crystal & symmetry & system & lab value & method & calculated band gap [eV] \\
\hline
TaNbC2 & R-3m & -0.75% uniaxial strain along [1-100] & - & DFT-PBEsol & 0.0 \\
cubic perovskite lead metastannate & - & initialized in Pm-3m symmetry & PbSnO3 (Fd-3m): band gap = 2.8 eV (powder, UV-vis diffuse reflectance) & TASK & 3.1 \\